Computed values

According to HSE06 hybrid DFT, a (010)-oriented ZnVO₃ surface (space group Cmcm) (film thickness 15.2 Å) has a ⟨dNN⟩ of 1.807 Å, a slab thickness d between the centres of the outermost atoms of 14.82 Å and a min. internuclear distance of 1.569 Å.
At the LAK level, ordered AgZn₂Al₀.₅Ga₀.₅O₄ (space group Amm2) (remark: doubtful: it includes the strain energy of another functional's geometry) shows a ΔH_mix relative to AgZn₂AlO₄ (I-42m) and AgZn₂GaO₄ (I-42m) of 1.520 meV per atom.
According to DFT (PBEsol), a (11-20)-oriented Cr₂SbTe₆ surface (space group P-31m) (film thickness 10.5 Å) (remark: not the ground state) has a work function of 4.98 eV.
At the DFT-LDA level, a neutral Cu interstitial in Cd3Hg4ZnS8 (space group Pm) (32-atom cell, from the pure elements) (remark: doubtful: it includes the strain energy of another functional's geometry) shows a defect formation energy of 1.53 eV.
According to SCAN+rVV10, the (100) surface of K2NaI3 (space group Immm) (4.8 Å film) has an IP of 6.10 eV.
According to HSE06 hybrid DFT, a neutral He interstitial in Ba5Ca (space group P4/mmm) (24-atom cell, Ca-rich) (remark: doubtful: it includes the strain energy of another functional's geometry) has a defect formation energy of 0.74 eV.
According to r2SCAN+SOC, a (11-20)-oriented Na₂CdSTe surface (space group P3m1) (film thickness 11.4 Å) has a conduction band minimum below the vacuum level of 2.79 eV.
At the r2SCAN+rVV10+SOC level, Li_Mg (next to 8 Mg and 6 Zn) in Mg₄Zn₃ (space group R-3) (1/16 substitution) shows a density of states within about 0.4 eV of the Fermi energy of 0.277 states/eV per atom.
At the DFT (PBEsol) level, Vac_C× (next to 1 Mo and 3 Si) in Ti₂Si₂MoC₅ (space group R3m) (40-atom simulation cell) shows a density of states within about 0.4 eV of the Fermi energy of 0.322 states/eV per atom.
At the PET-MAD-S 1.6 (machine-learned potential) level, a (11-20)-oriented Ag₆Cu surface (space group R-3m) (film thickness 5.7 Å) shows a specific surface energy of 1.13 J m-2.
According to r2SCAN+SOC, a (010)-oriented Ti₂VSi₂Ge surface (space group Cmmm) (film thickness 12.8 Å) has a work function of 3.82 eV.
At the vdW-DF-C09 level, a freestanding sheet of Sn₂InSbTe₅ (space group Cmc2₁) (number of layers: 1) shows a CBM effective mass of 0.42 mₑ.
According to r2SCAN meta-GGA, Zr_Sc in LaScZn₄ (space group F-43m) (1/4 substitution) has a density of states within about 0.4 eV of the Fermi energy of 0.635 states/eV per atom.
At the HSE06 hybrid DFT level, ordered LaRh₂Ge₁.₅Si₀.₅ (space group P-4m2) shows a density of states within about 0.4 eV of the Fermi energy of 0.449 states/eV per atom.
At the HSE06 hybrid DFT level, In3Al2P5 (space group C2) shows a theoretical bandgap energy of 2.38 eV. In experiments on In3Al2P5 (alloy, P63mc), the band gap is 2.23 eV (nanostructure, 300 K, photoluminescence).
At the r2SCAN meta-GGA level, the (11-20) surface of KIBr2 (space group R-3m) (7.9 Å film) shows a specific surface energy of 0.09 J m-2.
According to HSE06 hybrid DFT, Co₄RhNiAl₆ (space group Imm2) (remark: doubtful) has a ΔH_mix relative to Rh₅NiAl₆ (Immm) and Co₅NiAl₆ (Immm) of -21.73 meV per atom.
According to PBEsol+D3, Pb_Al (site 2 of 2) in ordered Ga₀.₆Al₀.₄P₀.₄As₀.₆ (space group Cm) (1/6 substitution) (remark: doubtful: it includes the strain energy of another functional's geometry) has a ΔE_sub of 2.16 eV.
According to DFT (PBEsol), Oᵢ× in ordered W₀.₆₂₅Mo₀.₃₇₅ (space group Pmm2) (W-rich limit, 32-atom supercell) (remark: doubtful: the cell isn't fully relaxed) has a defect formation energy of 0.01 eV.
According to rev-vdW-DF2, Ru₂PtNiAl₄ (space group R-3m) (remark: doubtful: it includes the strain energy of another functional's geometry) has a formation energy of -0.77 eV/atom.
According to vdW-DF-cx, InGaSb2 (space group C222) has a density of states within about 0.4 eV of the Fermi energy of 0.396 states/eV per atom.
At the r2SCAN meta-GGA level, a (100)-oriented Ti₂Zn₅Si surface (space group Pbam) (film thickness 10.9 Å) shows a specific surface energy of 1.97 J m-2.
At the r2SCAN meta-GGA level, Ni_Si (site 5 of 5) in SiC (space group P3m1) (1/35 substitution) shows a ΔE_sub of 4.37 eV.
At the SCAN level, a freestanding sheet of Ca₂MnBr₆ (space group C2/m) (number of layers: 1) (remark: doubtful: it includes the strain energy of another functional's geometry) shows a formation energy of -2.02 eV/atom.